First-principles data

Compound & Symmetry & System & measured & Method & Remark & Result \\
\hline
monoclinic ordered Ga$_{0.25}$Al$_{0.75}$N & Cm, no. 8 & -1.2% biaxial strain in the (001) plane & - & PBEsol & - & lattice constant a 11.31 Å; lattice constant b 3.093 Å; lattice constant c 5.437 Å; density 4.077 g/cm³; mean distance to the nearest neighbour 1.887 Å; shortest distance from Al to its first shell of neighbours 1.875 Å \\
anatase-type ZrO$_{2}$ & I4$_{1}$/amd, no. 141 & -0.75% uniaxial strain along [001] & unstrained ZrO2 (monoclinic, P21/c): smallest direct gap 5.3 eV (electron energy loss spectroscopy) & PBE & - & calculated smallest direct gap 4.159 eV \\
trigonal ordered HgS$_{0.5}$Se$_{0.5}$ & P3m1, no. 156 & - & - & LDA & - & volume 26 Å³ per atom \\
hexagonal LiNa$_{2}$CuSe$_{2}$ & P$\bar{6}$m2, no. 187 & - & - & PET-OMAD-S (machine-learned potential) & without LO-TO splitting & highest zone-center phonon 460 cm⁻¹ \\
YLaSiGeO7 & P1 & +1.2% biaxial strain in the (010) plane & - & PBE & - & electron effective mass 0.50 electron masses \\
γ-Sn$_{3}$N$_{4}$ & - & - & - & WC & - & formation energy 0.1 eV per atom \\
monoclinic InGaSTe & Pm, no. 6 & +0.8% biaxial strain in the (001) plane & - & AM05 & - & hole mass (harmonic mean over directions) 1.454 m_e \\
rhombohedral LiNiF$_{3}$ & R$\bar{3}$, no. 148 & - & - & PBE+U & - & magnetic moment 0.0 μB per atom \\
monoclinic AlLuTa$_{2}$O$_{8}$ & P2, no. 3 & - & - & MACE-MPA-0 (machine-learned potential) & without LO-TO splitting & highest zone-center phonon 799 cm⁻¹ \\
tetragonal NiHgPb$_{4}$ & I422, no. 97 & - & - & SevenNet-0 (machine-learned potential) & without LO-TO splitting & highest zone-center phonon 168 cm⁻¹ \\
cubic RbO & Fm$\bar{3}$m, no. 225 & - & - & LDA & - & volume 20 Å³ per atom \\
orthorhombic Fe$_{3}$NiB$_{2}$ & Fmm2, no. 42 & - & - & PBEsol & - & volume 9 Å³ per atom \\
orthorhombic Al$_{2}$Ti & Immm, no. 71 & - & Al2Ti (Cmmm): volume 16.09 Å³/atom (diffraction) & PBEsol & - & volume 16 Å³ per atom \\
monoclinic Zr$_{3}$Nb$_{2}$Cr$_{3}$N$_{8}$ & Pm, no. 6 & - & - & r2SCAN & - & magnetic moment 0.4 μB per atom \\
GeSiO4 & P1 & C2 order with 75% unlike pairs & - & PBE+D3 & doubtful: it includes the strain energy of another functional's geometry & energy relative to the P21 order -1.295 meV/atom \\
Sb2TiAlO6 & Pmm2 & - & - & WC & - & density of states within about 0.2 eV of the Fermi level 0.196 states/eV per atom; spin polarisation near the Fermi level 53.72 %; largest spin moment on one atom 0.439 μB \\
In2B4N3P3 & Amm2 & - & - & PBE+D3(BJ) & - & volume 15 Å³ per atom \\
monoclinic TaHfW$_{2}$N$_{4}$ & Cm, no. 8 & - & - & PET-MAD-S 1.6 (machine-learned potential) & - & formation energy -0.9 eV per atom \\
beta-BiI & C2/m & +2% uniaxial strain along [100] & unstrained BiI (C2/m): volume 39.78 Å³/atom (diffraction) & PBE+D3(BJ) & - & volume 40 Å³ per atom \\
orthorhombic Ca$_{3}$CdO$_{4}$ & Cmmm, no. 65 & -1.5% uniaxial strain along [100] & - & PBEsol & - & longest distance from Ca to its first shell of neighbours 2.387 Å; mean transverse strain 0.394 % \\
trigonal ScCu$_{2}$GaO$_{4}$ & P$\bar{3}$m1, no. 164 & +3% biaxial strain in the (0001) plane & - & PBE & - & volume 13 Å³ per atom \\
B1 LiCl & - & - & volume 17.00 Å³/atom (diffraction) & r2SCAN & - & volume 16 Å³ per atom \\
LaAlO3 & Imma & at 4 GPa & LaAlO3 (perovskite, R-3c) at ambient pressure: density 6.532 g/cm³ (from unit-cell volume) & PBEsol & - & lattice constant a 5.305 Å; lattice constant b 7.490 Å; lattice constant c 5.327 Å; density 6.713 g/cm³; mean distance to the nearest neighbour 1.999 Å; shortest distance from Al to its first shell of neighbours 1.885 Å \\
MoSSe & - & sheet, +4.8% biaxial strain in its plane & - & Stillinger-Weber (force field) & - & energy relative to the unstrained cell 48.61 meV/atom; mean in-plane stress, positive in tension 4.819 N/m \\